DFT results

Cd1 Cu2 S4 Si1 [Pmn2₁] (at 5 GPa) was studied in DFT-PBEsol, where its atomic volume equals 17.8 Å^3/atom. As measured, Cd1 Cu2 S4 Si1 (Pmn21) at ambient pressure has a volume of 19.24 Å³/atom (diffraction).
Hg3 S2 Se1 [I-4m2] was studied in DFT-PBEsol, where its atomic volume equals 26.6 Å^3/atom.
NbW7 [P4/mmm] (+1.2% uniaxial strain along [110]) was studied in GFN1-xTB (tight binding), where its atomic volume equals 16.8 Å^3/atom.
the Na-Hg-Ca-Bi compound Na₂Hg₂CaBi₂ [R-3m] was studied in r2SCAN+SOC, where its atomic volume equals 30.0 Å^3/atom.
ZrTe (zirconium telluride) [P-6m2] was studied in rMS-RPBEl, where its atomic volume equals 23.9 Å^3/atom. Experimentally, it has a volume of 23.63 Å³/atom (diffraction).
GdPd₂Si₂ (gadolinium palladium silicide) [I4/mmm] (-4.5% uniaxial strain along [001]) was studied in HSE03, where its atomic volume equals 17.0 Å^3/atom.
PbBeZn₂Te₄ (lead beryllium zinc telluride) [P3m1] was studied in DFT-r2SCAN, where its atomic volume equals 30.6 Å^3/atom.
Within DFT-r2SCAN, the Mn-Ni compound MnNi₅ [P-62m] (-0.75% biaxial strain in the (0001) plane) is found to have an atomic volume of 10.9 Å^3/atom.
the Nb-Pt compound Nb₃Pt₅ [P4/mmm] was studied in r2SCAN+rVV10, where its atomic volume equals 15.8 Å^3/atom.
Within DFT-HSE06, CuPN2 [I-42d] (-1.2% biaxial strain in the (001) plane) is found to have an atomic volume of 9.5 Å^3/atom.
Sc₂CoGaGe (scandium cobalt gallium germanide) [C2/m] was studied in DFT-r2SCAN, where its atomic volume equals 17.1 Å^3/atom.
Within PET-MAD-S 1.6 (machine-learned potential), MnZr₃O (manganese zirconium oxide) [Cmcm] is found to have an atomic volume of 16.1 Å^3/atom.
Within DFT-r2SCAN, Au3Cu [Pmmn] is found to have an atomic volume of 16.2 Å^3/atom. In the lab, Au3Cu (Pm-3m) shows a volume of 15.76 Å³/atom (diffraction).
bcc In was studied in DFT (LDA), where its atomic volume equals 25.2 Å^3/atom. In experiments on In (I4/mmm), the volume is 25.49 Å³/atom (diffraction).
Within DFT-PBEsol, Cs2 Rb1 S2 Se2 Ta1 [Fmm2] is found to have an atomic volume of 36.4 Å^3/atom.
VGaF₃ (vanadium gallium fluoride) [Pm-3m] (+2% biaxial strain in the (001) plane) was studied in SevenNet-0 (machine-learned potential), where its atomic volume equals 15.2 Å^3/atom.
Within optPBE-vdW, the Co-Pd-Sn compound CoPdSn₆ [R-3] is found to have an atomic volume of 24.8 Å^3/atom.
the Ru-Ag-Co compound Ru₃Ag₂Co₇ [P3m1] was studied in DFT-PBEsol, where its atomic volume equals 12.3 Å^3/atom.
Within HSE06+D3, C₂₂H₁₇N [C2] (at 1 GPa) is found to have an atomic volume of 8.9 Å^3/atom. Experiment gives C22H17N (C2) at ambient pressure a volume of 9.67 Å³/atom (133 K, diffraction).
CaInCl₆ (calcium indium chloride) [Fm-3m] was studied in SCAN+rVV10, where its atomic volume equals 34.9 Å^3/atom.
Within DFT-HSE06, the Ti-Rh compound Ti₂Rh [I4/mmm] (at 10 GPa) is found to have an atomic volume of 14.3 Å^3/atom.
Within DFT-PBEsol, Al8 As1 Sb7 [Fmm2] is found to have an atomic volume of 28.5 Å^3/atom.
WCu5 [Amm2] (-3% biaxial strain in the (100) plane) was studied in PET-OMat-S (machine-learned potential), where its atomic volume equals 12.2 Å^3/atom.
double perovskite Ba₂MnWO₆ was studied in PET-OMat-S (machine-learned potential) (remark: not the ground state), where its atomic volume equals 14.5 Å^3/atom.
zinc-blende CdSe (+2.25% uniaxial strain along [111]) was studied in Stillinger-Weber (force field), where its atomic volume equals 28.0 Å^3/atom. As measured, unstrained CdSe (P63mc) has a volume of 28.05 Å³/atom (diffraction).
H2V2O5 [C2/m] was studied in DFT-r2SCAN, where its atomic volume equals 9.2 Å^3/atom.
Within DFT-r2SCAN, the Fe-Pt-Cu compound FePt₃Cu₂ [P4/mmm] is found to have an atomic volume of 13.6 Å^3/atom.
Within SevenNet-0+D3(BJ) (machine-learned potential), Hg2 S1 Se3 Zn2 [P-42₁m] is found to have an atomic volume of 25.1 Å^3/atom.
the Ta-Mo-Ru-Co compound TaMo₃Ru₁₀Co₂ [I4/mmm] (at 2.5 GPa) was studied in DFT-r2SCAN, where its atomic volume equals 13.6 Å^3/atom.
the Mn-Pd-In compound Mn₃Pd₄In [I4/mmm] was studied in DFT-r2SCAN (remark: not the ground state), where its atomic volume equals 15.6 Å^3/atom.
the Ru-Cu-Al compound RuCu₃Al₄ [P4/mmm] was studied in DFT-PBEsol, where its atomic volume equals 12.9 Å^3/atom.
ScP [P-6m2] (-3% uniaxial strain along [11-20]) was studied in DFT-PBEsol, where its atomic volume equals 18.6 Å^3/atom. In the lab, unstrained ScP (Fm-3m) shows a volume of 18.74 Å³/atom (diffraction).